Simulation summary

BaSn5 (space group P6/mmm) by LDA -> volume 28.1 A^3/atom
211 MAX phase chromium aluminum carbide by B3LYP -> formation energy from the elements 0.07 eV atom⁻¹
spinel mercury chromium selenide by HSEsol -> θ_Debye 254 K; vs expt.: Debye temperature 540 K (spinel, high temperature range)
chalcopyrite cadmium tin arsenide by MS2 -> polycrystalline shear modulus G 23.6 GPa, isotropic modulus of elasticity E 61.6 GPa, Poisson's ratio of a randomly oriented polycrystal 0.304, elastic stiffness c11 73.5 GPa, elastic stiffness c12 42.3 GPa, elastic stiffness c13 42.2 GPa; vs expt.: Young's modulus 75.3 GPa
Ba3P3O10Cl (space group Pca21), structure relaxed at the r²SCAN level by r²SCANh -> calculated Eg^dir 6.86 eV
rutile magnesium fluoride (space group P42/mnm) by r²SCAN+rVV10 (remark: the highest of several in any direction) -> LO(Γ) frequency 632 cm^-1
SrAuSi3 (space group I4mm) by PBE0 -> unit-cell edge length a 4.397 angstrom, c 9.999 angstrom; vs expt.: a = 4.409, c = 9.947 Å
chalcopyrite AIS (space group I-42d), structure relaxed at the r²SCAN level by LC-ωPBE -> calculated energy band gap 6.27 eV; vs expt.: band gap 1.87 eV (tetragonal chalcopyrite)
Ti5Si3 (pentatitanium trisilicide) (space group P63/mcm) by r2SCAN -> volume 15.4 A^3/atom; vs expt.: volume 15.57 Å³/atom (diffraction)
rhodochrosite (MnCO3) (space group R-3c) by vdW-DF3-opt2 -> calculated energy band gap 2.13 eV
Hf2Au (space group I4/mmm) by HSEsol -> formation energy from the elements -0.46 eV atom⁻¹
orthorhombic barium bromide (space group Pnma), using the r2SCAN-rVV10 relaxed structure by G0W0 and the Bethe-Salpeter equation, for the lowest exciton, which may be dark or indirect -> calculated Eg^opt 6.27 eV
NaAsS2 (space group P21/c) by r²SCAN+D4 -> formation energy from the elements -0.72 eV atom⁻¹
K2Sn2S5 (space group C2/c) by B3LYP -> unit-cell edge length a 11.456 angstrom, b lattice parameter 8.109 angstrom, c 11.741 angstrom, lattice angle β 108.18 °
zircon-type neodymium vanadate by LAK -> volume 14.8 A^3/atom; vs expt.: volume 14.39 Å³/atom (diffraction)
calcite calcium carbonate by r²SCAN+D4 -> formation energy from the elements -2.46 eV atom⁻¹; vs expt.: formation enthalpy -1206.9 kJ/mol, or -2.5017 eV/atom (298 K)